First-principles data

YAG (Y3Al5O12) in #230 by revPBE → K0 160 GPa [expt.: bulk modulus = 180.3 GPa (garnet)]
olivine-type BeAl2O4 by AM05 → K0 222 GPa [expt.: bulk modulus = 242 GPa (olivine, single crystal, 300 K, isothermal, K' fixed at 4, natural sample, high-pressure X-ray diffraction)]
ceria (CeO2) in #225 by hybrid DFT (HSE06) → K0 208 GPa [expt.: bulk modulus = 230 GPa (fluorite, pressure derivative 4, diamond anvil cell compression)]
hcp Sc in P63/mmc by HSE06+D3 → K0 64 GPa [expt.: bulk modulus = 56.7 GPa (α, hcp, 300 K)]
Ti2SnC MAX phase by vdW-DF-cx → K0 147 GPa [expt.: bulk modulus = 152 GPa (MAX phase)]
Ta4AlC3 MAX phase by PET-OMAD, Reuss's bound at 300 K, on a structure that the potential relaxed and DFT didn't → K0 219 GPa [expt.: bulk modulus = 260 GPa]
CuAl2-type Zr2Ni by PET-OMat, Reuss's bound at 300 K, on a structure that the potential relaxed and DFT didn't → K0 107 GPa [expt.: bulk modulus = 119 GPa (CuAl2 type (C16), extrapolated to 0 K)]
α-Dy by PET-OMat, Reuss's bound at 300 K, on a structure that the potential relaxed and DFT didn't → K0 35 GPa [expt.: bulk modulus = 40.5 GPa (α, hcp, 300 K)]
ulexite (NaCaB5O6(OH)6·5H2O) by DFT (r2SCAN) → K0 38 GPa
rock-salt CaO in Fm-3m by optB86b-vdW → K0 114 GPa [expt.: bulk modulus = 112 GPa (300 K, adiabatic)]
B2 CoAl in #221 by DFT (PBE) → K0 181 GPa [expt.: bulk modulus = 162 GPa (CsCl type)]
rhombohedral Bi2MnTe4 in #166 by DFT (PBEsol) → K0 35 GPa
α-BiB3O6 in C2 by DFT (PBEsol) → K0 46 GPa [expt.: bulk modulus = 38 GPa (high-pressure powder XRD)]
rutile GeO2 in #136 by DFT (PBEsol) → K0 229 GPa [expt.: bulk modulus = 259 GPa (single crystal, ultrasonics)]
RbTiO(PO4) in Pna21 by PBE0 → K0 88 GPa
hcp Mg in P63/mmc by r²SCAN+D3 → K0 42 GPa [expt.: bulk modulus = 34.1 GPa (hcp)]
rock-salt RbBr in #225 by revTPSS → K0 12 GPa [expt.: bulk modulus = 13.8 GPa]
europium iron garnet (Eu3Fe5O12) by revPBE+D3 → K0 130 GPa [expt.: bulk modulus = 155 GPa (garnet, single crystal, 298 K, from single-crystal stiffnesses)]
fcc Au by SCAN → K0 167 GPa [expt.: bulk modulus = 167 GPa (fcc, 298 K)]
zinc-blende AlP in F-43m by revPBE → K0 80 GPa [expt.: bulk modulus = 95 GPa]
eitelite Na2Mg(CO3)2 by revPBE → K0 48 GPa [expt.: bulk modulus = 68.6 GPa (single crystal, synchrotron single-crystal XRD in a diamond-anvil cell)]
chalcopyrite CuInSe2 by revPBE+D3 → K0 62 GPa [expt.: bulk modulus = 53.6 GPa (chalcopyrite)]
orthorhombic CoP in #62 by r²SCAN+D4 → K0 206 GPa
monoclinic CsH2PO4 in #11 by vdW-DF2 → K0 24 GPa